Computed values

formula	space group	case	method	remark	result	experimental value
tetragonal K$_{3}$TaNb$_{2}$O$_{9}$ (potassium tantalum niobium oxide)	#99	-	DFT (PBEsol)	-	CBM effective mass 0.40 m_e	-
zinc metagermanate ilmenite	-	-	PET-OMat-S (machine-learned potential)	-	mean atomic volume 10 Å3/atom	-
tetragonal Cd$_{2}$SSe	#115	-1.5% biaxial strain in the (001) plane	vdW-DF-cx	-	mean atomic volume 27 Å3/atom	-
purple plague (AuAl$_{2}$)	#225	-	optB88-vdW	-	bulk modulus 103 GPa	-
tetragonal CaSrNb$_{2}$O$_{6}$ (calcium strontium niobium oxide)	#123	-	MACE-MPA-0 (machine-learned potential)	-	softest optical mode frequency at q = 0 (negative if unstable) -124.8 cm-1	-
anti-litharge copper(I) iodide	-	+2% uniaxial strain along [110]	PBE+D3(BJ)	-	mean atomic volume 25 Å3/atom	unstrained CuI (F-43m): volume = 29.08 Å³/atom (diffraction)
trigonal Ge$_{7}$Si	#156	-0.5% biaxial strain in the (0001) plane	DFT (PBE)	-	a 4.023 Å; c-axis length 13.28 Å; crystallographic density D$_{x}$ 4.787 g/cm^3; average nearest-neighbour interatomic distance 2.459 Å; distance from germanium to the closest atom in its first coordination shell 2.425 Å; distance from Ge to its farthest first-shell neighbor 2.513 Å	-
trigonal Pb$_{2}$GeSn	#156	-	WC	doubtful: it includes the strain energy of another functional's geometry	E$_{f}$ 0.3 eV/atom	-
K2Na6Ni5O10	Cm	-	DFT (r2SCAN)	-	magnetic moment 0.1 μB/atom	-
L12 NbZn3	Pm-3m	-	MACE-MPA-0 (machine-learned potential)	-	mean atomic volume 15 Å3/atom	volume = 15.22 Å³/atom (diffraction)
wurtzite cadmium sulfide	#186	+2.25% shear strain between [0001] and [1-100]	DFT (PBEsol)	-	directionally averaged hole effective mass (harmonic mean) 0.327 m_e; E$_{strain}$ 0.586 meV atom⁻¹; shear stress 0.339 GPa	unstrained CdS (wurtzite, P63mc): hole mass = 0.8 m_e
tetragonal Ba$_{2}$ZrPbO$_{6}$ (barium zirconium lead oxide)	#123	-	PW91	doubtful: it includes the strain energy of another functional's geometry	E$_{f}$ -2.6 eV/atom	-
cubic boron nitride	#216	-	GFN1-xTB (tight binding)	-	computed direct band gap 9.876 eV	BN (hexagonal (layered), P63/mmc): smallest direct gap = 6.42 eV (film, 300 K, photocurrent excitation spectroscopy)
rhombohedral ScAlN$_{2}$ (scandium aluminum nitride)	#166	-	SevenNet-0 (machine-learned potential)	-	Hill-averaged shear modulus G$_{H}$ 107.7 GPa; VRH-averaged elastic modulus E 285.5 GPa; C$_{11}$ 435.3 GPa; C$_{12}$ 225.2 GPa; C$_{13}$ 157.7 GPa; C$_{33}$ 500.3 GPa	-
InGa3N4	Cm	-0.5% biaxial strain in the (100) plane	DFT (LDA)	-	CBM effective mass 0.10 m_e	-
rhombohedral Ti$_{2}$Si$_{3}$C$_{3}$Sn$_{2}$	#160	-	rev-vdW-DF2	-	crystallographic density D$_{x}$ 4.873 g/cm^3; average nearest-neighbour interatomic distance 2.111 Å; a 3.151 Å; c-axis length 53.92 Å; Ti-site bond distance averaged over the first neighbor shell 2.647 Å	-
osbornite (titanium nitride)	-	+1.5% uniaxial strain along [001]	DFT (r2SCAN)	-	near-Fermi-level density of states (DOS, window half-width ≈ 0.2 eV) 0.417 states/eV per atom; average Fermi velocity 7.159 10⁵ m/s; E$_{strain}$ 3.019 meV atom⁻¹; stress along the uniaxial loading direction (positive for tension) 7.344 GPa	-
rhombohedral NaLiTa$_{2}$O$_{6}$ (sodium lithium tantalum oxide)	#146	-1% biaxial strain in the (10-10) plane	AM05	doubtful	CBM effective mass 0.86 m_e	-
ZnSiN2	P3m1	+2% uniaxial strain along [0001]	DFT (PBE)	-	directionally averaged hole effective mass (harmonic mean) 0.547 m_e; E$_{strain}$ 4.103 meV atom⁻¹; stress along the uniaxial loading direction (positive for tension) 6.429 GPa	-
HfN	P63/mmc	-	DFT (PBEsol)	-	mean atomic volume 11 Å3/atom	HfN (Fm-3m): volume = 11.53 Å³/atom (diffraction)
AlB2-type ThNi$_{2}$	-	-	MACE-MPA-0 (machine-learned potential)	-	softest optical mode frequency at q = 0 (negative if unstable) 75.14 cm-1	-
tetragonal Al$_{4}$SbAs$_{2}$P	#111	-	PBE+D3	-	E$_{f}$ -0.4 eV/atom	-
MgZnTe2	P-4m2	+2.4% biaxial strain in the (110) plane, other dimensions held	HSE06@PBE	-	computed direct band gap 2.009 eV	-
orthorhombic Ti$_{2}$N$_{2}$FBr	#25	-	GW (G₀W₀@PBE)	-	computed direct band gap 1.551 eV	-
CsCl-type cesium iodide	-	-	DFT (LDA)	-	computed band gap 3.8 eV	band gap = 6.2 eV
tetragonal PbSnCdSe$_{3}$ (lead tin cadmium selenide)	#107	at 4 GPa	DFT (r2SCAN)	-	computed band gap 0.0 eV	-
orthorhombic EuTmMnC$_{2}$ (europium thulium manganese carbide)	#62	-	PBE+U	-	E$_{f}$ -0.1 eV/atom	-
B2 FeCo	Pm-3m	-	DFT (PBE)	-	highest spin moment of any atom 2.769 Bohr magnetons; free-carrier plasma energy averaged over all directions 6.404 eV; direction-averaged resistivity scaling figure of merit (ρ$_{0λ}$) 7.532 10⁻¹⁶ Ω m²; Poisson's ratio ν$_{H}$ in the Hill approximation 0.293; longitudinal sound speed in the polycrystalline material 6.155 km s⁻¹; shear sound speed (polycrystalline) 3.333 km s⁻¹	ordered moment = 3 μB (CuZn type, for Fe, ordered state)
cubic scandium diiodide	#225	-	revPBE	-	near-Fermi-level density of states (DOS, window half-width ≈ 0.2 eV) 1.833 states/eV per atom; average Fermi velocity 1.486 10⁵ m/s	-
cubic Pb$_{2}$RuTaO$_{6}$ (lead ruthenium tantalum oxide)	#225	at 4 GPa	DFT (PBE)	-	near-Fermi-level density of states (DOS, window half-width ≈ 0.2 eV) 0.318 states/eV per atom; electron spin polarization in an energy window around E$_{F}$ -68.92 %; highest spin moment of any atom 0.746 Bohr magnetons	-
grattarolaite (Fe$_{3}$PO$_{7}$)	#160	-	DFT (LDA)	not the ground state	highest spin moment of any atom 4.152 Bohr magnetons	ordered moment = 4.14 μB (rhombohedral, for Fe, neutron powder diffraction)
orthorhombic Fe-Pt-Cu compound FePt$_{2}$Cu	#47	-2% uniaxial strain along [010]	DFT (PBEsol)	-	distance from Fe to its farthest first-shell neighbor 2.729 Å; average transverse strain 0.817 %	-